Computed values

h-BN (space group P63/mmc), +1.5% biaxial strain in the (0001) plane, other dimensions held by rev-vdW-DF2 => calculated Eg^dir 3.392 eV; vs measured: BN (hexagonal (layered), P63/mmc): smallest direct gap 6.42 eV (film, 300 K, photocurrent excitation spectroscopy)
Ga2AsBi (space group P-4m2), -1.5% biaxial strain in the (110) plane by SevenNet-0 (machine-learned potential) (remark: without LO-TO splitting) => ω_max(Γ) 195 cm-1
ScNbO4 (space group P-4m2), on the lattice of YNbO4 by DFT (PBEsol) (remark: doubtful) => directionally averaged hole effective mass (harmonic mean) 1.761 mₑ
TiGeO4 (space group Cmmm), -0.5% biaxial strain parallel to (010) by rigid-ion Morse (force field) => energy difference ΔE with respect to the unstrained lattice 0.955 meV/atom, mean in-plane stress (negative in compression) -3.112 GPa
Pb3Zr2HfO9 (space group Pm) by DFT (PBEsol) (remark: doubtful) => electron band mass 0.33 mₑ
Be3InPBi2 (space group P-6m2) by PET-MAD-S 1.6 (machine-learned potential) => enthalpy of formation 0.17 eV/atom
Ga2AlSb3 (space group Imm2) by DFT (PBE) => V/N 30.0 Å³/atom
ordered In0.5Al0.5N (space group P3m1) by PBE+D3 => calculated Eg^dir 0.353 eV; vs measured: In0.5Al0.5N (alloy, wurtzite, P63mc): optical gap 2.56 eV (film, sputtered on sapphire, degenerate n-type 10^20-10^21 cm-3, Burstein-Moss shifted)